Crystal	Space group	Functional	Result	experiment
LiV3O8	P21/m	HSE	volume 11.4 Å³ per atom	volume = 11.48 Å³/atom (diffraction)
cubic ZnLi₂Ge	No. 216	PBE0	energy of formation -0.36 eV per atom	-